First-principles data

[r²SCAN] indium gallium telluride InGaTe3 (P63/mmc): mean atomic volume = 32.3 Å^3/atom
[MACE-MPA-0 (machine-learned potential)] Pt2CoNiSi4 (Pm): polycrystalline shear modulus in the Voigt-Reuss-Hill approximation = 80.80 GPa, Young's modulus E in the Hill approximation = 211.5 GPa
[LDA] ordered Mg0.5Cd0.25Zn0.25O (P4/mmm), +1% uniaxial strain along [110]: computed bandgap = 0.00 eV
[vdW-DF-C09] Cs2SiCl2F4 (I4/mmm): reciprocal of the direction-averaged inverse hole effective mass = 1.750 m0
[TPSS] ordered Sn0.5Ge0.5S (R-3m) (remark: doubtful: it includes the strain energy of another functional's geometry): formation energy per atom = -0.34 eV per atom
[GW (G0W0@PBE)] ordered Al0.5Ga0.5N (P3m1): computed minimum direct energy gap = 4.061 eV
[LDA] NbSSe (P-6m2): mean atomic volume = 19.7 Å^3/atom
[revPBE] WVS2Se2, sheet, on the lattice of WMoS2Se2 (remark: doubtful): work function φ = 5.23 eV
[PBEsol] ordered SnGe1.5Si0.5N4 (Cm), +1.5% biaxial strain in the (001) plane, other dimensions held: minimum optical phonon frequency ω_min at the Γ point (imaginary modes negative) = 120.8 cm-1
[PBEsol] HfZrCN (P21/m): DOS near EF (about ±0.2 eV) = 0.254 states/eV per atom
[PET-OMat-S (machine-learned potential)] scandium vanadium aluminum arsenide ScVAlAs (Pm), +3.38% shear strain between [100] and [010]: energy relative to the unstrained structure = 3.057 meV/atom, shear component of the stress tensor = 1.696 GPa
[MACE-MPA-0 (machine-learned potential)] antifluorite magnesium stannide (Fm-3m), on the lattice of Mg2Pb: longitudinal sound speed in the polycrystalline material = 4.001 km s⁻¹, transverse elastic wave velocity in the polycrystal = 2.278 km s⁻¹, Debye temperature derived from elastic moduli = 249.6 K; vs lab value: unstrained Mg2Sn (Fm-3m): Debye temperature = 340 K (from elastic constants, from measured elastic constants)
[PBE] VTaCSi (R3m), -1.2% biaxial strain in the (0001) plane: DOS near EF (about ±0.2 eV) = 0.923 states/eV per atom, ⟨vF⟩ = 3.341 10⁵ m/s, energy relative to the unstrained structure = 3.170 meV/atom, ⟨σ∥⟩ (tension positive) = -3.145 GPa
[SevenNet-0 (machine-learned potential)] barium tin lead oxide Ba6SnPbO2 (Fm-3m): longitudinal sound speed in the polycrystalline material = 3.311 km s⁻¹, transverse elastic wave velocity in the polycrystal = 1.656 km s⁻¹, Debye temperature derived from elastic moduli = 170.7 K
[PBE] La2O2Te (I4/mmm), +1% biaxial strain in the (001) plane: energy relative to the unstrained structure = 2.020 meV/atom, ⟨σ∥⟩ (tension positive) = 1.503 GPa
[PBE+D3(BJ)] AlBN2 (P-3m1): reciprocal of the direction-averaged inverse hole effective mass = 2.551 m0
[PET-OMat-S (machine-learned potential)] GaAlB3N5 (R3m), +1.5% biaxial strain in the (11-20) plane: energy relative to the unstrained structure = 6.103 meV/atom, ⟨σ∥⟩ (tension positive) = 8.127 GPa
[PBEsol] ordered Sc0.5Ga0.5BN2 (P-42m): computed bandgap = 2.23 eV
[PBEsol] ordered Sn0.75Ge0.25 (C2/m): a = 11.36 Å, cell parameter along the b axis = 11.19 Å, c = 3.107 Å, mass density = 7.209 g/cm^3, nearest-neighbor distance averaged over all atoms = 2.803 Å, cell angle beta (conventional cell) = 90.09 degrees
[LDA] ordered W0.5Mo0.5 (Cmmm): mean atomic volume = 15.2 Å^3/atom
[vdW-DF2] CuAu-type In0.5Ga0.5As (remark: doubtful): polycrystalline shear modulus in the Voigt-Reuss-Hill approximation = 24.11 GPa, Young's modulus E in the Hill approximation = 59.95 GPa, Poisson's ratio (Hill) = 0.243, Vickers hardness predicted by an empirical model = 3.640 GPa, longitudinal sound speed in the polycrystalline material = 3.879 km s⁻¹, transverse elastic wave velocity in the polycrystal = 2.259 km s⁻¹
[PBE] ordered CoPdSi1.5Ge0.5 (Pm): average Co-site bond length (10 nearest neighbors) = 2.600 Å
[PBEsol] ordered Ga0.5Al0.5P0.5Sb0.5 (Pmm2), +1% biaxial strain in the (010) plane: a = 4.129 Å, cell parameter along the b axis = 4.072 Å, c = 5.860 Å, mass density = 4.204 g/cm^3, nearest-neighbor distance averaged over all atoms = 2.471 Å, distance from antimony to the closest atom in its first coordination shell = 2.602 Å
[PBE] strontium magnesium platinum oxide Sr3MgPtO6 (R-3c), -1.6% uniaxial strain along [1-100]: a = 9.627 Å, c = 11.26 Å, mass density = 6.305 g/cm^3, nearest-neighbor distance averaged over all atoms = 2.178 Å, distance from strontium to the closest atom in its first coordination shell = 2.468 Å, longest Sr bond length in the first coordination shell = 2.758 Å; vs lab value: unstrained Sr3MgPtO6 (R-3c): a = 9.643, c = 11.111 Å (293 K, diffraction)
[LDA] platinum nickel silicide PtNi3Si4 (Pm), +1.5% biaxial strain in the (001) plane: DOS near EF (about ±0.2 eV) = 0.259 states/eV per atom
[r²SCAN] antimony oxysulfide, isolated sheet, +1.2% uniaxial strain in its plane, at right angles to a shortest lattice vector: electron affinity χ = 3.32 eV
[PBEsol] MgGeSb2 (R3m), on the lattice of MgSnSb2: nearest-neighbor distance averaged over all atoms = 2.722 Å, average Ge-site bond length (4 nearest neighbors) = 2.802 Å
[PBE] Zn3S2Se (I-4m2): formation energy per atom = -0.82 eV per atom
[PBE+U] gadolinium rhodium arsenide Gd2RhAs3 (Pnma): a = 7.489 Å, cell parameter along the b axis = 4.180 Å, c = 17.28 Å
[PBE] tantalum sulfide Ta3S4 (C2/m), -1% uniaxial strain along [100]: mean atomic volume = 17.4 Å^3/atom
[PET-OMat-S+D3(BJ) (machine-learned potential)] BiSbSe2Te (R3m): polycrystalline shear modulus in the Voigt-Reuss-Hill approximation = 17.69 GPa, Young's modulus E in the Hill approximation = 45.01 GPa, second-order elastic constant C11 = 65.91 GPa, second-order elastic constant C12 = 20.83 GPa, second-order elastic constant C13 = 23.79 GPa, second-order elastic constant C33 = 37.71 GPa
[PBE] lanthanum chromium germanide LaCrGe3 (P63/mmc), -3% uniaxial strain along [11-20]: average lateral strain = 0.747 %